{"compound": "half-Heusler YAuSn", "space_group": "F-43m, No. 216", "method": "r2SCAN", "a [Å]": 6.699, "crystallographic density Dx [g/cm3]": 8.939, "mean distance to the closest neighbouring atom [Å]": 2.901, "minimum nearest-neighbour distance [Å]": 2.901}
{"compound": "vulcanite CuTe", "space_group": "Pmmn", "method": "r²SCAN+D3(BJ)", "a [Å]": 3.195, "unit-cell parameter b [Å]": 3.978, "cell length c [Å]": 7.037, "crystallographic density Dx [g/cm3]": 7.099, "mean distance to the closest neighbouring atom [Å]": 2.584, "mean interlayer d-spacing [Å]": 7.037, "measured": "a = 3.15 Å (powder X-ray diffraction, on the paper's own axes), density 7.09 g/cm³ (orthorhombic, 298 K)"}
{"compound": "Ba4Nb2O9", "space_group": "P63/m, No. 176", "system": "Pb incorporated on the Ba sublattice (site 3 of 3), site fraction 1/8", "method": "PBEsol", "a [Å]": 6.048, "cell length c [Å]": 16.06, "mean dopant–neighbour distance over the 6 closest atoms [Å]": 2.471, "change in average atomic volume [%]": -2.648}
{"compound": "PtNi2", "system": "(110) film, slab thickness ca. 8 Å, Miller indices {100} referred to the underlying cubic lattice", "method": "PBEsol", "a [Å]": 3.738, "unit-cell parameter b [Å]": 10.37, "mean distance to the closest neighbouring atom [Å]": 2.427, "geometric thickness (center to center of the outermost atoms) [Å]": 5.629}